Compound & Symmetry & System & Functional & Volume [Å³ per atom] & expt. \\
\hline
AcGa2 & P6/mmm & - & DFT-PBEsol & 25.1 & - \\
SrBe2Ge2 & I4/mmm & - & DFT-PBEsol & 16.7 & - \\
sodium hexafluoroaluminate & R-3 & spin-restricted & r²SCAN+rVV10 & 12.3 & Na3AlF6 (P21/c): volume 11.75 Å³/atom (diffraction) \\
NaGaS2 & I-42d & - & DFT-PBEsol & 22.5 & - \\
MgBe13 & Fm-3c & - & DFT-r2SCAN & 9.2 & - \\
Sr2PdSiC6 & R3m & - & DFT-PBEsol & 14.6 & - \\
Rb2Br3ClF2 & I4mm & - & DFT-r2SCAN & 29.3 & - \\
pyrite-type copper disulfide & - & - & DFT-r2SCAN & 16.1 & volume 16.17 Å³/atom (diffraction) \\
Pt3Ga5Si & P3m1 & - & DFT-r2SCAN & 17.1 & - \\
Th3SiN & Cmcm & - & DFT-r2SCAN & 23.4 & - \\
CNCl & Pmmn & - & r²SCAN+D4 & 19.8 & volume 21.63 Å³/atom (diffraction) \\
PbB2O2F4 & P1 & - & DFT-r2SCAN & 12.2 & - \\
Pt4ZnAlSi & P4/mmm & - & DFT-r2SCAN & 14.8 & - \\
K2Ga3Se4 & P-6m2 & - & r²SCAN+rVV10 & 27.3 & - \\
Tb5O4I3Cl4 & P3 & - & r²SCAN+rVV10 & 26.3 & - \\
LuCuTe2 & Pnma & - & r²SCAN+rVV10 & 26.7 & - \\
K2AgSb & R3m & - & r²SCAN+rVV10 & 30.6 & K2AgSb (C2221): volume 33.97 Å³/atom (diffraction) \\
LiRuAl2 & P4/mmm & - & DFT-r2SCAN & 13.9 & - \\
LiFe2P2 & I4/mmm & - & DFT-r2SCAN & 12.6 & - \\
KYPd2P2 & P63/mmc & - & DFT-r2SCAN & 21.5 & - \\
Sn2PN3 & Cmc2_1 & - & DFT-r2SCAN & 15.2 & - \\
Na2Nb2TeS3 & P3m1 & - & DFT-r2SCAN & 19.6 & - \\
Ag3TeI & Pmn2_1 & - & r²SCAN+rVV10 & 28.1 & - \\
Tl4As2O7 & P-3m1 & - & DFT-r2SCAN & 18.1 & - \\